- Sc2TeS (R3m): vdW-DF cell volume per atom 22 Å^3/atom
- FrRuF6 (R-3m): PBEsol cell volume per atom 19 Å^3/atom
- InLuZn (P-62m): PBEsol cell volume per atom 21 Å^3/atom
- Sr2ScNbO6 (Fm-3m): r²SCAN cell volume per atom 13 Å^3/atom
- chromium diarsenide (P-6m2): r²SCAN cell volume per atom 17 Å^3/atom
- In2Bi2Se5 (P-3m1), biaxial ε_∥ = -1.5%, (0001) plane: r2SCAN+D3(BJ) cell volume per atom 27 Å^3/atom
- C15 TaV2, uniaxial strain ε = -2% along [110]: HSE06 cell volume per atom 15 Å^3/atom [experiment: unstrained TaV2 (Fd-3m): volume = 15.29 Å³/atom (diffraction)]
- wurtzite AlP (P63mc), at 0.5 GPa: PBEsol+D3(BJ) cell volume per atom 20 Å^3/atom